First-principles data

crystal & symmetry & experimental value & functional & result \\
\hline
body-centered cubic Na & - & a = 4.28 Å & OFR2 & unit cell dimension a 4.145 Å \\
L12 Al₃Sc & - & a = 4.103 Å (L12 ordered cubic, 300 K) & optB88-vdW & unit cell dimension a 4.102 Å \\
EuGeK₂Se₅ & P2₁/c, No. 14 & - & r2SCAN meta-GGA & unit cell dimension a 11.826 Å; lattice constant b 10.000 Å; c-axis lattice parameter 8.894 Å; β 90.51 degrees \\
AlCa₂O₆Ta & P2₁/c, No. 14 & - & r2SCAN+D3 & unit cell dimension a 5.345 Å; lattice constant b 5.406 Å; c-axis lattice parameter 9.269 Å; β 125.07 degrees \\
AsK₃Nb₂Se₁₁ & Cc, No. 9 & - & optB86b-vdW & unit cell dimension a 14.879 Å; lattice constant b 12.878 Å; c-axis lattice parameter 9.884 Å; β 100.04 degrees \\
Al₃H₆KO₁₄S₂ & R3̄m, No. 166 & a = 6.982, c = 17.32 Å (alunite) & rev-vdW-DF2 & unit cell dimension a 7.023 Å; c-axis lattice parameter 17.164 Å \\
stannite CdCu₂Se₄Sn & I4̄2m, No. 121 & a = 5.832 Å (tetragonal) & vdW-DF-cx & unit cell dimension a 5.837 Å; c-axis lattice parameter 11.441 Å \\
Cs₅P₅Se₁₂ & P4̄, No. 81 & a = 13.968, c = 7.546 Å (292 K, diffraction) & optB88-vdW & unit cell dimension a 13.887 Å; c-axis lattice parameter 7.574 Å \\
S₃SnZr & Pnma, No. 62 & a = 9.188, b = 3.717, c = 13.839 Å (295 K, diffraction, on the paper's own axes) & HSE06 hybrid DFT & unit cell dimension a 9.526 Å; lattice constant b 3.730 Å; c-axis lattice parameter 14.273 Å \\
MnO₃Y & P6₃cm, No. 185 & a = 6.142, c = 11.401 Å (hexagonal ferroelectric, 293 K, powder neutron diffraction) & DFT (PBE) & unit cell dimension a 6.149 Å; c-axis lattice parameter 11.503 Å \\
EuGa₂Se₄ & Fddd, No. 70 & a = 12.736, b = 21.336, c = 21.579 Å (diffraction, on the paper's own axes) & rVV10 & unit cell dimension a 13.015 Å; lattice constant b 21.478 Å; c-axis lattice parameter 21.587 Å \\
Na₂O₁₂Se₄Zn₃ & C2/c, No. 15 & - & optB88-vdW & unit cell dimension a 12.143 Å; lattice constant b 6.700 Å; c-axis lattice parameter 14.783 Å; β 90.62 degrees \\
δ-CsI₃Sn & - & a = 10.35, b = 4.763, c = 17.684 Å (300 K, diffraction, on the paper's own axes) & rVV10 & unit cell dimension a 10.447 Å; lattice constant b 4.770 Å; c-axis lattice parameter 17.707 Å \\
RhSn2 & I4/mcm & a = 6.398, c = 5.643 Å (CuAl2 type (C16), high-temperature modification, X-ray diffraction) & r2SCAN0 & unit cell dimension a 6.408 Å; c-axis lattice parameter 5.583 Å \\
BLi₂Pt₃ & P4₃32, No. 212 & a = 6.755 Å & MS2 & unit cell dimension a 6.743 Å \\
tausonite (O₃SrTi) & - & a = 3.905 Å (cubic perovskite, single crystal, XRD) & vdW-DF-cx & unit cell dimension a 3.900 Å \\